HgCoO2 in R3m / TPSS (remark: not the ground state; doubtful: it includes the strain energy of another functional's geometry) / formation energy -0.3 eV per atom
cubic NaTaO3 in Pm-3m / MACE-MPA-0 (machine-learned potential) / formation energy -2.8 eV per atom; vs lab value: NaTaO3 (orthorhombic perovskite, Pnma): formation enthalpy -1378 kJ/mol (powder, 298 K, oxide melt solution calorimetry with thermochemical cycle)